ZrTi₂Cr₂N₅ in R3m, Ni-on-Cr substitution (NiCr) (site 1 of 2), 1 in 8 / PBEsol (remark: doubtful) / spin polarisation near the Fermi level: 8.32 % / net spin moment of the cell: 18.09 μB
niobium tetrachloride in C2/m / LDA / computed band gap: 0.87 eV
FeSe in P4/nmm, sheet, 2 layers / LDA (remark: doubtful) / work function: 4.59 eV; vs lab value: FeSe (P4/nmm): work function = 5.05 eV (on the (001) face, by laser photoemission, on a cleaved crystal)
Mg₂CdZnO₄ in P3m1 / LDA / bulk modulus: 130 GPa
TlAuP₂(112̄0) surface in R3m, 6.1 Å film / PBE+D3 / work function: 4.67 eV
HfSiC₂ in P6₃mc, neutral Si on the C site (SiC) (next to 1 Hf and 3 Si), 32-atom cell, from the pure elements / PBE (remark: doubtful: it includes the strain energy of another functional's geometry) / formation energy: 1.32 eV
WGeSi in I4mm / PET-OMat-S (machine-learned potential) / elastic constant C44: 143.2 GPa
InGaSeTe in P3m1, sheet, 2 layers / LDA / computed band gap: 0.50 eV